First-principles data

PET-OMat-S (machine-learned potential) gives Ba2SiVS6 in P-3m1 (remark: without LO-TO splitting) a maximum zone-center phonon frequency (no LO-TO splitting) of 403 cm⁻¹. PET-OMAD-S (machine-learned potential) gives AlGa4InN6 in P3m1 (remark: without LO-TO splitting) a maximum zone-center phonon frequency (no LO-TO splitting) of 752 cm⁻¹. MACE-MPA-0 (machine-learned potential) predicts that GdLa3O6 in P3m1 (remark: without LO-TO splitting) has a maximum zone-center phonon frequency (no LO-TO splitting) of 524 cm⁻¹. GFN1-xTB (tight binding) gives GeHfN8Si4 in Pm (remark: without LO-TO splitting) a maximum zone-center phonon frequency (no LO-TO splitting) of 984 cm⁻¹. PBE+D3(BJ) predicts that ClFLi2 in P4/mmm (remark: doubtful; without LO-TO splitting) has a maximum zone-center phonon frequency (no LO-TO splitting) of 528 cm⁻¹. DFT-PBEsol gives CdHgTe2 in P3m1 (biaxial ε∥ = +0.5%, (0001) plane) (remark: without LO-TO splitting) a maximum zone-center phonon frequency (no LO-TO splitting) of 142 cm⁻¹. DFT-r2SCAN predicts that SiSn in Pmma (remark: without LO-TO splitting) has a maximum zone-center phonon frequency (no LO-TO splitting) of 404 cm⁻¹. MEAM (force field) gives B2 AlPd in Pm-3m (+0.8% axial strain in the [110] direction) (remark: without LO-TO splitting) a maximum zone-center phonon frequency (no LO-TO splitting) of 262 cm⁻¹. DFT-PBEsol predicts that Zn3S2Se in P3m1 (remark: without LO-TO splitting) has a maximum zone-center phonon frequency (no LO-TO splitting) of 334 cm⁻¹. SevenNet-0 (machine-learned potential) predicts that Ge4PbSn3 in Amm2 (remark: without LO-TO splitting) has a maximum zone-center phonon frequency (no LO-TO splitting) of 188 cm⁻¹. DFT-PBE gives Rb2NiTe2 in Immm (-2% uniaxial strain along [010]) (remark: without LO-TO splitting) a maximum zone-center phonon frequency (no LO-TO splitting) of 227 cm⁻¹. DFT (LDA) gives Ge3SSeTe in P3m1 (remark: without LO-TO splitting) a maximum zone-center phonon frequency (no LO-TO splitting) of 236 cm⁻¹. Experiment gives unstrained BaTiO3 (tetragonal perovskite, P4mm) a highest zone-centre phonon of 520 cm⁻¹ (powder, 300 K, Raman spectroscopy). DFT-PBEsol gives BaTiO3 in Pm-3m (on the lattice of SrTiO3) (remark: without LO-TO splitting) a maximum zone-center phonon frequency (no LO-TO splitting) of 516 cm⁻¹. DFT-PBE predicts that CdHgS2 in P-4m2 ((001) plane strained biaxially by -2.25%, remaining dimensions unchanged) (remark: without LO-TO splitting) has a maximum zone-center phonon frequency (no LO-TO splitting) of 284 cm⁻¹. DFT-PBE predicts that IrPt in P4/mmm (remark: without LO-TO splitting) has a maximum zone-center phonon frequency (no LO-TO splitting) of 184 cm⁻¹. PET-MAD-S 1.6 (machine-learned potential) predicts that Mg4S3Te in Cm (remark: without LO-TO splitting) has a maximum zone-center phonon frequency (no LO-TO splitting) of 345 cm⁻¹. DFT-r2SCAN gives SnCdS2 in P4/mmm (+1% uniaxial strain along [100]) (remark: without LO-TO splitting) a maximum zone-center phonon frequency (no LO-TO splitting) of 192 cm⁻¹. In the lab, ZrSiO4 (zircon, tetragonal, I41/amd) shows a highest zone-centre phonon of 1008 cm⁻¹ (Raman spectroscopy). DFT-r2SCAN gives ZrSiO4 in Cmmm (remark: without LO-TO splitting) a maximum zone-center phonon frequency (no LO-TO splitting) of 856 cm⁻¹. DFT-PBEsol predicts that Mg2N2Sr in P4mm (remark: without LO-TO splitting) has a maximum zone-center phonon frequency (no LO-TO splitting) of 614 cm⁻¹. DFT-PBEsol gives BeSSe2Zn2 in P3m1 (remark: without LO-TO splitting) a maximum zone-center phonon frequency (no LO-TO splitting) of 528 cm⁻¹. DFT-r2SCAN gives BaSrTi2O6 in Amm2 (-2.4% biaxial strain in the (001) plane) (remark: without LO-TO splitting) a maximum zone-center phonon frequency (no LO-TO splitting) of 796 cm⁻¹. DFT-PBEsol predicts that HfZrSe4 in I-4m2 (at 4.5 GPa) (remark: without LO-TO splitting) has a maximum zone-center phonon frequency (no LO-TO splitting) of 230 cm⁻¹. PET-MAD-S 1.6 (machine-learned potential) gives a two-dimensional crystal of BrClP2Zr2 (remark: without LO-TO splitting) a maximum zone-center phonon frequency (no LO-TO splitting) of 372 cm⁻¹. Stillinger-Weber (force field) gives a sheet of WMoS4 (+0.5% biaxial strain in its plane) (remark: without LO-TO splitting) a maximum zone-center phonon frequency (no LO-TO splitting) of 498 cm⁻¹. DFT-PBE gives SbTaO4 in Cmmm (remark: without LO-TO splitting) a maximum zone-center phonon frequency (no LO-TO splitting) of 714 cm⁻¹. MACE-MPA-0 (machine-learned potential) predicts that MoN2Zr in P-6m2 (remark: doubtful: it relaxed to a cell whose proportions differ from the given one's by over 8%; without LO-TO splitting) has a maximum zone-center phonon frequency (no LO-TO splitting) of 461 cm⁻¹. MACE-MPA-0 (machine-learned potential) predicts that GeO3Zn2 in P3m1 (remark: without LO-TO splitting) has a maximum zone-center phonon frequency (no LO-TO splitting) of 544 cm⁻¹. MEAM (force field) gives α-Ti (remark: without LO-TO splitting) a maximum zone-center phonon frequency (no LO-TO splitting) of 215 cm⁻¹. MACE-MPA-0 (machine-learned potential) gives Pb2BiNbO6 in P4/mmm (remark: without LO-TO splitting) a maximum zone-center phonon frequency (no LO-TO splitting) of 690 cm⁻¹. When unstrained BaF2 (fluorite, Fm-3m) is measured, the highest zone-centre phonon is 240.9 cm⁻¹ (single crystal, 300 K, Raman spectroscopy). DFT-PBEsol predicts that BaF2 in Fm-3m (at the lattice parameters of SrF2) (remark: without LO-TO splitting) has a maximum zone-center phonon frequency (no LO-TO splitting) of 346 cm⁻¹. DFT-PBE predicts that Li2TaNbO6 in Pmm2 (remark: without LO-TO splitting) has a maximum zone-center phonon frequency (no LO-TO splitting) of 848 cm⁻¹. MACE-MPA-0 (machine-learned potential) gives Ba2NbO6Zr in P4/mmm (remark: without LO-TO splitting) a maximum zone-center phonon frequency (no LO-TO splitting) of 586 cm⁻¹.